VSi$_4$C$_5$ (No. 156); PET-OMat-S (machine-learned potential); elastic modulus C$_{44}$: 84.35 GPa
TaNbP2 (Pmm2), Pmm2 order with 25% unlike pairs; DFT-PBE; V/N: 15.9 Å³ per atom
MoRu$_{11}$ (No. 155), +1% axial strain in the [1-100] direction; PET-OMAD-S (machine-learned potential); V/N: 13.5 Å³ per atom
TiNbN$_2$ (No. 123), +0.8% (110) biaxial strain; DFT-PBEsol; V/N: 10.1 Å³ per atom
MoTiS$_4$ (No. 164), -1.5% (0001) biaxial strain; PBE+D3(BJ); E$_{strain}$: 6.843 meV atom⁻¹; average in-plane stress (tensile positive): -3.852 GPa
ordered In$_{0.25}$Ga$_{0.75}$N (No. 156); HSE06@PBE; calculated direct gap E$_g$,dir: 1.852 eV [experiment: In0.25Ga0.75N (alloy, P63mc): band gap = 2.55 eV (film, 105 nm, 295 K, optical transmission)]
ordered Zr$_{0.75}$Hf$_{0.25}$Se$_2$ (No. 166); DFT-PBE; density of states within about 0.4 eV of the Fermi energy: 0.332 states/eV per atom
Nb$_4$TiN$_5$ (No. 139), +1% (100) biaxial strain; r2SCAN+D3(BJ); E$_{strain}$: 3.576 meV atom⁻¹; average in-plane stress (tensile positive): 5.438 GPa
Cu3Au-type Ag$_3$Au; DFT (LDA) (remark: doubtful: it includes the strain energy of another functional's geometry); formation energy from the elements: -0.04 eV per atom
Zn$_2$SnO$_4$ (No. 55); MACE-MPA-0 (machine-learned potential); V/N: 12.1 Å³ per atom
CoNi$_3$Si$_4$ (No. 146), -3% (0001) biaxial strain; DFT-PBE; lattice strain perpendicular to the (0001) planes: 2.992 %
Na$_2$Ge$_2$Br$_3$I$_3$ (No. 47), pressurized to 1.5 GPa; DFT-PBE; lattice parameter a: 5.328 Å; cell length b: 5.581 Å; c-axis lattice parameter: 11.70 Å; crystallographic density D$_x$: 3.874 g/cm3; avg. NN distance r$_{NN}$: 2.959 Å; Na-site bond length averaged over the 12 nearest neighbours: 3.957 Å
trigonal BaSi2 (P-3m1); PET-OMat-S (machine-learned potential); total energy with respect to the Pnma structure: 12.97 meV atom⁻¹
GeSe, 2D form; DFT-PBEsol; ionisation energy: 4.27 eV
ordered Ge$_{0.25}$Si$_{0.75}$O$_2$ (No. 5), (001) biaxial strain, ε$_∥$ = +4.5%, ε$_⊥$ = 0; PET-MAD-S 1.6 (machine-learned potential); E$_{strain}$: 9.907 meV atom⁻¹; average in-plane stress (tensile positive): 2.286 GPa
B2NP (Cm); PBE+D3(BJ); smallest first-neighbour distance of nitrogen: 1.510 Å; distance from N to its farthest first-shell neighbor: 1.540 Å